- Fe2HfAl in Fm-3m, double counting: fixed, kelvin: 600: r2SCAN+DMFT at 600 K with a fixed double counting spectral weight on magnetic ions normalised to the total at the poorer edge of the DMFT energy gap, assigned 0 if there is no gap or a broad band sets it 0.00 %
- cubic ZrOS (201) surface: DFT (r2SCAN) specific surface energy 1.06 J m⁻²
- FeSbO4 in I41md, (100) surface: DFT (r2SCAN) ionization energy 7.07 eV
- chalcopyrite BeGeP2: derived from HSE06, and from the study of doping limits (r2SCAN, against HSE06's band edges) energy span from the hole-doping limit to the electron-doping limit 1.97 eV
- delafossite AgFeO2 in R-3m: r2SCAN+U mean atomic volume 12.5 Å³ per atom; vs experiment: volume 12.39 Å³/atom (diffraction)
- In3N in Imm2: DFT (LDA) mean atomic volume 20.1 Å³ per atom
- Ni4TiO6 in Fddd: r2SCAN+U ρ 5.79 g/cm³, ΔE vs. competing phases 68 meV/atom
- Hf3Tl2C2 in P-3m1: DFT (r2SCAN) mean atomic volume 17.7 Å³ per atom
- KBiTe2 in R-3m: DFT (r2SCAN) shear modulus μ 17 GPa, Young's modulus E 42 GPa
- Ni8O7(O2) in R-3m: r2SCAN+U+rVV10 shear modulus μ 101 GPa, Young's modulus E 262 GPa
- KGa2Mo6N9 in P-6: DFT (r2SCAN) magnetic moment 0.00 μ_B/atom
- CuAu-type CuInS2: PBE0 magnetic moment 0.00 μ_B/atom